{"formula": "In2NP", "sg": "R3m", "case": "(11-20) surface, 7.6 Å film", "xc": "LDA", "ionization potential (IP) [eV]": 5.29}
{"formula": "Pd2In2Bi", "sg": "P3m1", "case": "Pb substituting for In (site 4 of 4), 8.33% Pb", "xc": "r2SCAN+rVV10", "N(E) within ~0.4 eV of EF [states/eV per atom]": 0.392}
{"formula": "Na3AlP2 (sodium aluminum phosphide)", "sg": "Ibam", "xc": "PBEsol", "length of lattice vector a [Å]": 6.741, "unit cell dimension b [Å]": 13.19, "c [Å]": 6.006, "density ρ [g/cm^3]": 1.963, "average nearest-neighbour interatomic distance [Å]": 2.632, "min. internuclear distance [Å]": 2.417, "experiment": "a = 6.764, b = 13.176 Å (diffraction, on the paper's own axes), density 1.94 g/cm³ (orthorhombic, X-ray density)"}
{"formula": "AlGa5Se3S3", "case": "two-dimensional structure", "xc": "PBEsol", "remark": "doubtful", "CBM depth below vacuum [eV]": 3.72}
{"formula": "HfVB4 (hafnium vanadium boride)", "sg": "Immm", "xc": "MS2", "remark": "doubtful: it includes the strain energy of another functional's geometry", "energy of mixing ΔE_mix (reference states: HfB2 and VB2, both in space group P6/mmm) [meV atom⁻¹]": 68.50}
{"formula": "WMoSeTe3", "sg": "P3m1", "case": "neutral Te vacancy (site 1 of 3), 24-atom cell, from the pure elements", "xc": "rev-vdW-DF2", "formation energy [eV]": 2.60}
{"formula": "Ga2AlPAs2", "sg": "I-4m2", "case": "(100) surface, 4.0 Å film", "xc": "revPBE+D3", "remark": "doubtful: it includes the strain energy of another functional's geometry", "surface energy σ [J m-2]": 0.81}
{"formula": "Hf2TiN2 (hafnium titanium nitride)", "sg": "P2/m", "xc": "PET-MAD-S 1.6 (machine-learned potential)", "volume per atom [Å3/atom]": 13.0}